| Formula | Space group | System | Method | Remark | Result | lab value |
|---|---|---|---|---|---|---|
| indium monotelluride | R-3m, #166 | free-standing 2D crystal, 1L nanosheet | HSEsol | - | EA 3.80 eV | - |
| ZrHfCN | I-4m2, #119 | (100) facet, 6.9 Å thick layer | r2SCAN+SOC | doubtful: it includes the strain energy of another functional's geometry | surface energy γ 1.69 J/m² | - |
| boron monoselenide | Fmm2, #42 | free-standing 2D crystal, 2L | r2SCAN+D3(BJ) | doubtful: the cell may not be fully relaxed | ionization energy 5.56 eV | - |
| In₃Mg₂Ca₃ | Immm, #71 | (010) facet, 4.9 Å thick layer | LDA | doubtful: it includes the strain energy of another functional's geometry | surface energy γ 0.71 J/m² | - |
| Al₄CuAg₅ | Pm, #6 | Zn substitutional on Ag (site 4 of 5), 1 in every 20 substituted | r2SCAN+SOC | - | D(E) averaged from about 0.4 eV below to about 0.4 eV above E_F 0.242 states/eV per atom | - |
| hexagonal lanthana | - | (10-11) facet, 11.8 Å thick layer | rSCAN | - | ionization energy 2.45 eV | - |
| Ga₂MoTi₂ | P4/mbm, #127 | (100) facet, 13.5 Å thick layer | HSE06 | - | D(E) averaged from about 0.2 eV below to about 0.2 eV above E_F 0.635 states/eV per atom | - |
| Sr2AlNbO6 | Fm-3m | Se substituting for Nb, 1 in 4 | r²SCAN | - | substitutional energy 9.92 eV | - |
| Au₂Nb | P6/mmm, #191 | (11-20) facet, 11.6 Å thick layer | r²SCAN | - | average nearest-neighbor distance ⟨d_NN⟩ 2.711 angstrom; film thickness (nucleus to nucleus) 9.558 angstrom; minimum interatomic distance 2.652 angstrom | - |
| orthorhombic potassium manganese fluoride | Pnma, #62 | - | HSE06 | not the ground state | highest spin moment of any atom 4.471 μB | ordered moment = 4.8 μB (for Mn, give or take 0.2, at 10 K, by neutron diffraction, on a powder) |
| Ta2Co | I4/mcm | Ge substituting for Co, 1 in 8 | HSE06 | - | substitutional energy -1.19 eV | - |
| Zn₃S₂Te | P6₃mc, #186 | - | optPBE-vdW | doubtful: it includes the strain energy of another functional's geometry | formation enthalpy -0.71 eV per atom | - |
| GaPd₂Sc | P6₃/mmc, #194 | (10-10) facet, 7.4 Å thick layer | r2SCAN+SOC | doubtful: it includes the strain energy of another functional's geometry | surface energy γ 1.75 J/m² | - |
| TiWMoAl | F-43m | (110) surface, 8.8 Å film | r2SCAN+SOC | - | surface energy γ 2.29 J/m² | - |
| SnMnSe₄ | P2/m, #10 | - | rVV10 | - | lowest zone-centre optic mode frequency (negative when imaginary) 66.60 cm-1 | - |
| In₂AgNi₂ | - | (0001)-oriented film, thickness ≈ 10 Å, indices referred to the ordered cell | optPBE-vdW | - | D(E) averaged from about 0.2 eV below to about 0.2 eV above E_F 0.574 states/eV per atom | - |